GGA-PBEsol predicts that HgV2O6 [C2/m] has a bulk modulus of 30 GPa.

PET-OMat-S (machine-learned potential) gives CsInI2 [C2/c] a bulk modulus of 6 GPa.

HSE predicts that Zr3B4 [Immm] has a bulk modulus of 209 GPa.

PET-MAD-S 1.6 (machine-learned potential) gives KCa2InI6 [R3] a bulk modulus of 16 GPa.

GGA-PBEsol gives VAu5 [P2/m] a bulk modulus of 167 GPa.

HISS gives BaMgAl3 [I-4m2] a bulk modulus of 49 GPa.

GGA-PBEsol predicts that ScPdPtSn [F-43m] has a bulk modulus of 153 GPa.

GGA-PBEsol gives Sc4Au4CuAg3 [I4mm] a bulk modulus of 123 GPa.

PET-OMat-S (machine-learned potential) gives Mg4CuTl [I422] a bulk modulus of 46 GPa.

HSEsol predicts that Mg3ZnCd [Imm2] has a bulk modulus of 48 GPa.

PET-MAD-S 1.6 (machine-learned potential) predicts that cubic ZnS has a bulk modulus of 75 GPa. Experimentally, it has a bulk modulus of 76.9 GPa (zincblende, experimental value quoted from literature).

vdW-DF3-opt2 predicts that Rb2SF4Br2 [I4/mmm] has a bulk modulus of 18 GPa.